At the r2SCAN level, KLiCuF₅ (Amm2) shows a crystal density of 3.48 g/cm^3, an energy above the lowest-energy combination of other phases of 98 meV atom⁻¹ and a cohesive energy of 3.71 eV/atom.
At the r2SCAN level, Mg2PdHg (Fm-3m) shows a crystal density of 8.32 g/cm^3, an energy above the lowest-energy combination of other phases of 32 meV atom⁻¹, a cohesive energy of 2.46 eV/atom and a DOS at the Fermi level of 0.28 per eV per atom.
According to a calculation of effective masses (r²SCAN on HSE06's structure, without spin-orbit coupling), Cd2SnO4 (Pbam) has an avg. mh* of 2.98 m₀, a conduction-band density of states effective mass of 0.18 m₀, a m*e along the lightest axis of 0.18 m₀, a m*e along the heaviest axis of 0.20 m₀, an energy of the next band above the CBM at the same k-point, relative to the CBM of 3.23 eV and a hole density-of-states effective mass of 8.14 m₀. Measurements on Cd2SnO4 (alloy, Fd-3m) find an electron mass of 0.33 m_e (film, conductivity).
According to r²SCAN+rVV10, KLi2ZrP2 (P-3m1) has a computed band-gap energy of 0.00 eV.
According to r²SCAN+D4, averaged at 300 K, AgAsS (Pnma) has an avg. mh* of 0.27 m₀.
According to r²SCAN+rVV10, LiBa2Sb3 (I4mm) has a net spin moment of 0.00 μB per atom.
According to r²SCAN with spin-orbit coupling, TlPb2S2F (P3m1) has a r²SCAN single-axis weight of the spin polarisation at the bottom of the conduction band of 97 % and a valley splitting at the valence band maximum (r2SCAN) of 0.000 meV.
At the r²SCAN, from the optical spectrum level, ThNi₂P₂ (P4/nmm) shows a Drude plasma frequency of 3.24 eV.
According to r2SCAN, Sr₃YCu₃O₈ (I4mm) has a max. atomic moment of 0.68 Bohr magnetons, a spontaneous magnetization of 0.00 T, an absolute DOS spin polarization at EF of 0.0 % and an energetic preference for ferromagnetism over the lowest-lying alternative ordering of -45 meV per magnetic atom.
According to r²SCAN+rVV10, Ba₄PdTe₃ (Im3̄m) has a net spin moment of 0.00 μB per atom.
According to r2SCAN, Hg(ClO₂)Br (P1) has a volume of 24.0 Å³/atom.
At the r²SCAN+rVV10 level, bismuth sulfobromide (Pnma) shows a lowest optic-mode frequency ω_opt,min of 25 cm-1 and a max. Gamma-point phonon frequency (incl. LO/TO splitting) of 291 cm-1.
According to r2SCAN, M'-terbium tantalate (remark: 4f moments left out) has a net spin moment of 0.00 μB per atom.
At the r²SCAN+rVV10 level, NH₄InBr₂ (P4̄2m) shows a volume of 15.6 Å³/atom.
At the r²SCAN+rVV10 level, magnesium chlorite (C2/m) shows a net spin moment of 0.00 μB per atom.
At the HSE06 level, BaGe₂As₂ (P4₂mc) shows a computed band-gap energy of 0.70 eV.